Calculated properties

crystal & symmetry & case & functional & V/N [Å^3/atom] & observed \\
\hline
AgAuSn intermetallic & F-43m & - & r2SCAN-L & 22.9 & - \\
ordered In0.4Al0.6P & Imm2 & - & GFN1-xTB (tight binding) & 23.2 & - \\
indium niobium oxide InNbO4 & Pnc2 & - & PET-OMat-S (machine-learned potential) & 12.7 & InNbO4 (P2/c): volume 11.96 Å³/atom (diffraction) \\
rock-salt SnAs & Fm-3m & at 3 GPa & LDA & 22.0 & - \\